At the B3LYP level, BiO(IO3) (Pca21) shows an atomic volume of 16.3 Å3/atom. Experiment gives it a volume of 14.96 Å³/atom (296 K, diffraction). At the HSE level, Cs4Ge(P2Se6)2 (Pca21) (on the r2SCAN+rVV10 structure) (remark: it relaxed far from the starting structure) shows a theoretical bandgap energy of 2.14 eV. In the lab, Cs4Ge(P2Se6)2 (orthorhombic) shows a band gap of 2.0 eV.